Calculated properties

NaFeMnO4 (Imma) | PET-OMat-S (machine-learned potential) (remark: not the ground state) | cell volume per atom: 12 Å³/atom
Pb2HfTiO6 (Fm-3m) | r2SCAN | cell volume per atom: 13 Å³/atom
AlB2-type ThAl2 | MACE-MPA-0 (machine-learned potential) | cell volume per atom: 23 Å³/atom [observed: volume = 23.13 Å³/atom (diffraction)]
Sr2YSbO6 (Fm-3m) | PBE | cell volume per atom: 15 Å³/atom